DFT results

When the (102) surface of tetragonal AlMg<sub>2</sub>AgTe<sub>4</sub> (No. 121) is calculated with r2SCAN+rVV10, the surface energy is 0.5 J/m2.

When hexagonal AgNi<sub>3</sub>CaB (No. 191) is calculated with r2SCAN+rVV10, the formation energy is -0.3 eV/atom.

We ran r²SCAN on orthorhombic Al<sub>3</sub>Y<sub>4</sub>Si (No. 44) and found that its volume is 24 Å³/atom.

When a neutral O vacancy in Ba3Ga3TaSi2O14 (P321) is calculated with r²SCAN, the change of the net moment by a vacancy is 0.00 μB.

When a cadmium interstitial (Cd<sub>i</sub>) in orthorhombic copper(I) dicyanamide (CuC<sub>2</sub>N<sub>3</sub>) (No. 63) is calculated with r2SCAN+rVV10, against HSE06's band edges, the defect's donor level, below the conduction-band bottom is 1.61 eV and the defect's deepest level, from the nearer band edge is 1.61 eV.

We ran r2SCAN+rVV10 on C4H10ONBr (P21/c) and found that its formation energy is -0.3 eV/atom.

We ran HSE06 on SmTiO3Cl (C2/m) (remark: 4f levels left out) and found that its theoretical band gap is 5.0 eV.

We ran r2SCAN+rVV10 on triclinic I<sub>3</sub>Br (No. 2) and found that its density is 4.54 g/cm³, its energy above competing phases is 35 meV/atom and its cohesive energy is 1.48 eV/atom.

We ran HSE06 on trigonal InCu<sub>2</sub>Se<sub>2</sub>S (No. 164) and found that its theoretical band gap is 0.0 eV.

We ran r2SCAN+rVV10 on orthorhombic In<sub>5</sub>As<sub>3</sub>S<sub>3</sub> (No. 25) and found that its density is 4.83 g/cm³, its energy above competing phases is 55 meV/atom and its cohesive energy is 3.37 eV/atom.

When trigonal AlBaIO<sub>6</sub> (No. 149) is calculated with HSE06, the theoretical band gap is 5.0 eV.

We ran PBEsol on YZr3N4 (Pm-3m) and found that its bulk modulus is 244 GPa.

We ran r2SCAN+rVV10 on the (10-11) surface of trigonal In<sub>2</sub>TaTi<sub>3</sub>C<sub>2</sub> (No. 156) and found that its surface energy is 2.4 J/m2.

We ran rev-vdW-DF2 on the (0001) surface of 1T-titanium(IV) selenide and found that its work function is 5.6 eV.

When tetragonal W<sub>8</sub>Ta (No. 139) is calculated with r²SCAN, the shear modulus is 149 GPa and the Young's modulus is 384 GPa.

We ran r²SCAN on orthorhombic AlMgH<sub>5</sub> (No. 20) and found that its formation energy is -0.1 eV/atom.

We ran r²SCAN on PrPO4 (I41/amd) and found that its formation energy is -3.2 eV/atom. As measured, PrPO4 (P21/c) has a formation enthalpy of -1983 kJ/mol (powder, 298 K, oxide melt solution calorimetry).

We ran r2SCAN+rVV10 on Cs3AgSn4 (Pmmn) and found that its shear modulus is 7 GPa and its Young's modulus is 19 GPa.

We ran HSEsol on triclinic Sn<sub>4</sub>CuPb<sub>11</sub>Te<sub>16</sub> (No. 1) and found that its density is 7.75 g/cm³ and its energy above competing phases is 33 meV/atom.

We ran r²SCAN on rhombohedral trithorium tetranitride (Th<sub>3</sub>N<sub>4</sub>) (No. 166) and found that its shear modulus is 52 GPa and its Young's modulus is 140 GPa.

When cubic MnSr<sub>16</sub>Ge<sub>15</sub>O<sub>48</sub> (No. 225) is calculated with r2SCANh, the theoretical band gap is 2.4 eV.

When the (10-14) surface of rhombohedral InNaSe<sub>2</sub> (No. 166) is calculated with r²SCAN, the ionization potential is 5.4 eV.

When orthorhombic indium titanate (In<sub>2</sub>TiO<sub>5</sub>) (No. 62) is calculated with HSE06, the complexity factor of the electrons in HSE06 is 1, the electron mass in HSE06, in the lightest direction is 0.30 mₑ, the electron mass in HSE06, in the heaviest direction is 0.36 mₑ, the least vertical distance from the electrons' band to the next, near its edge, in HSE06 is 0.79 eV, the assured complexity factor of the electrons in HSE06 is 1 and the assured density-of-states mass of the electrons in HSE06 is 0.32 mₑ.

When stillwellite-type LaSiBO<sub>5</sub> (No. 144) is calculated with r²SCAN, the formation energy is -3.2 eV/atom.

We ran RPBE on the (111) surface of L12 Pd<sub>3</sub>La (No. 221) and found that its adsorption energy of H by RPBE is -0.547 eV, its adsorption energy of CO by RPBE is -1.26 eV and its adsorption energy of H less that of CO by RPBE is 0.71 eV.

We ran r²SCAN on Ru3Si (P4/mmm) and found that its shear modulus is 183 GPa and its Young's modulus is 458 GPa.

When triclinic strontium metaplumbate (SrPbO<sub>3</sub>) (No. 2) is calculated with r²SCAN, the formation energy is -1.8 eV/atom. Experimentally, SrPbO3 (Pnma) has a formation enthalpy of -949.4 kJ/mol (powder, 298.15 K, isoperibol solution calorimetry in 6M HCl).

When tetragonal Al<sub>7</sub>Ga<sub>8</sub>Ag<sub>16</sub>YTe<sub>32</sub> (No. 82) is calculated with HSE06, the theoretical band gap is 1.7 eV.

We ran r²SCAN on trigonal Cu<sub>5</sub>Ni (No. 164) and found that its density is 9.27 g/cm³, its energy above competing phases is 11 meV/atom, its cohesive energy is 4.01 eV/atom and its states at Fermi level is 0.40 per eV per atom.

We ran HSE06 on cubic VTi<sub>7</sub>Pb<sub>8</sub>O<sub>24</sub> (No. 221) and found that its magnetic moment is 0.0 μB/atom.

We ran HSE06 on tetragonal Ruddlesden-Popper Hf<sub>2</sub>Sr<sub>3</sub>O<sub>7</sub> and found that its complexity factor of the electrons in HSE06 is 2.2, its electron mass in HSE06, in the lightest direction is 0.36 mₑ, its electron mass in HSE06, in the heaviest direction is 13.38 mₑ, its least vertical distance from the electrons' band to the next, near its edge, in HSE06 is 0.22 eV, its assured complexity factor of the electrons in HSE06 is 2.2 and its assured density-of-states mass of the electrons in HSE06 is 0.90 mₑ.

We ran G0W0 with spin-orbit coupling on CsAsSe3 (P21) and found that its theoretical band gap is 2.4 eV.